Calculated properties

According to r2SCANh, SrSnAs2 [#43] has a mean atomic volume of 29.9 Å³ per atom. At the r2SCAN meta-GGA level, Zr6O11 [Pmm2] shows a magnetization M of 0.00 Bohr magnetons per atom. According to r2SCAN meta-GGA, SrCuMgGaS4 [#144] has a magnetization M of 0.00 Bohr magnetons per atom. At the r2SCAN meta-GGA level, CaTa26C27 [Fm-3m] shows an enthalpy of formation of -0.66 eV per atom. At the HSE06 hybrid DFT level, V3O2(BO3) [#18] shows a magnetization M of 0.00 Bohr magnetons per atom. At the r2SCAN meta-GGA level, RhTaO4 [P-421m] shows an enthalpy of formation of -2.17 eV per atom. At the r2SCAN meta-GGA level, a Sc2Hf3Si3(10-12) slab [#193] shows a work function φ of 3.77 eV. According to r2SCAN meta-GGA, a Ni2B(331) slab [#225] (no spin) has a work function φ of 4.76 eV. According to HSE06 hybrid DFT, Ba3IrO6 [#14] has a calculated energy gap of 1.89 eV. At the r2SCAN+U level, Nd2Cu(SO4)2(TeO3)2 [#2] (remark: 4f levels left out) shows a calculated min. direct gap of 2.74 eV. At the r2SCAN meta-GGA level, Ag2(BF4)F2 [#26] (remark: the magnetic order is undecided) shows a magnetization M of 0.11 Bohr magnetons per atom. At the r2SCAN+U level, Ni3Rh2O6 [#12] shows a calculated density of 7.05 g/cm^3 and a formation energy ΔE_cp relative to the most competing phases of 121 meV/atom. According to HSE06 hybrid DFT, Ca2Pd3O5 [#137] has a calculated energy gap of 1.97 eV. According to r2SCAN+rVV10, Ag2Al2TeSe3 [#5] has an enthalpy of formation of -0.62 eV per atom. At the r2SCAN meta-GGA level, CaNd2Ga2O7 [#9] (remark: 4f moments left out) shows a magnetization M of 0.00 Bohr magnetons per atom. According to r2SCAN+rVV10, GeSi2O6 [#62] has a calculated density of 4.90 g/cm^3, a formation energy ΔE_cp relative to the most competing phases of 116 meV/atom and an atomisation energy per atom of 5.95 eV per atom. At the derived from a search for surface states (r2SCAN) level, InGaP2 [#26] (remark: may differ on a face or cut of like energy) shows a surface band gap as a percentage of the bulk gap at the semi-local level of 92 %. According to r2SCAN meta-GGA, a Cd23PtSe24(10-1) slab [#2] has an ionisation energy of 5.64 eV. At the r2SCAN meta-GGA level, a KBaSiTe3(110) slab [#12] shows a specific surface energy of 0.26 J m⁻². At the r2SCAN meta-GGA level, CsSc8Te10 [#25] shows a γ (most stable face and termination) of 0.19 J m⁻² and a Φ (lowest-energy face, lowest-energy termination) of 1.22 eV. According to HSE06 hybrid DFT, Tl3YO6 [#206] has an enthalpy of formation of -1.34 eV per atom. According to r2SCAN+rVV10, bixbyite-type Bi2O3 has a mean atomic volume of 17.0 Å³ per atom. Experimentally, Bi2O3 (P-421c) has a volume of 16.88 Å³/atom (diffraction). At the r2SCAN meta-GGA level, Mg2Zn7Sn2TeO16 [#20] shows a mean atomic volume of 11.3 Å³ per atom. According to r2SCAN meta-GGA, Rh7CuGe8 [#6] has a compression modulus of 163 GPa.